Calculated properties

formula, symmetry, case, functional, remark, result, measured
GaAlO3 (gallium aluminum oxide), "Cm, no. 8", "(100) biaxial strain, ε_∥ = +1.5%, ε_⊥ = 0", GGA-PBEsol, -, hole effective mass m_h* harmonically averaged over directions 3.760 m0; ΔE vs. the undeformed cell 5.432 meV atom⁻¹; mean in-plane stress (negative in compression) 6.060 GPa, -
ScGa2AlO6 (scandium gallium aluminum oxide), "R3, no. 146", "ε_[0001] = -2.4%, uniaxial", GGA-PBEsol, doubtful, hole effective mass m_h* harmonically averaged over directions 1.125 m0, -
AlSbP2Cl2, "P2/m, no. 10", -, SevenNet-l3i5 (machine-learned potential), doubtful: it relaxed to a cell whose proportions differ from the given one's by over 8%, E_f -0.4 eV atom⁻¹, -
Sn3S2Se, "P-3m1, no. 164", -, LDA, -, atomic volume 24 A^3/atom, -
Mg7Mn intermetallic, "Fm-3m, no. 225", -, GGA-PBE, not the ground state, atomic volume 21 A^3/atom, -
NaLaZr2O6 (sodium lanthanum zirconium oxide), "Fm-3m, no. 225", -, GGA-PBEsol, -, relative energy E_rel (reference: Cm structure) 108.0 meV atom⁻¹, -
CuO, -, sheet, GGA-PBEsol, -, vacuum work function 5.4 eV, -
Sc2InAl3Cu3O12, "Cm, no. 8", -, SevenNet-0 (machine-learned potential), -, "Hill shear modulus 36.05 GPa; E_VRH 100.6 GPa; Voigt-Reuss-Hill Poisson ratio ν_VRH 0.396; polycrystalline P-wave velocity 6.655 km/s; speed of sound (shear waves, polycrystal) 2.765 km/s; Debye temperature from elastic constants 416.2 K", -
YNi2B2C, "I4/mmm, no. 139", -, GGA-PBEsol, -, density ρ 6.290 g cm⁻³; mean distance to the closest neighbouring atom 1.847 Å; lattice parameter a 3.506 Å; cell length c 10.31 Å; average of the 4 shortest interatomic distances from the Y site 2.479 Å, a = 3.526 Å (diffraction)
TaSi3C2Ge2, "P3m1, no. 156", -, LDA, doubtful: it includes the strain energy of another functional's geometry, E_f 0.2 eV atom⁻¹, -
Li4CuMnO4 (lithium copper manganese oxide), "P2/m, no. 10", -, GGA-PBE, -, E_f -1.5 eV atom⁻¹, -
Pb2HfSnO6 (lead hafnium tin oxide), "P4/mmm, no. 123", -, GGA-PBEsol, doubtful: it includes the strain energy of another functional's geometry, E_f -2.0 eV atom⁻¹, -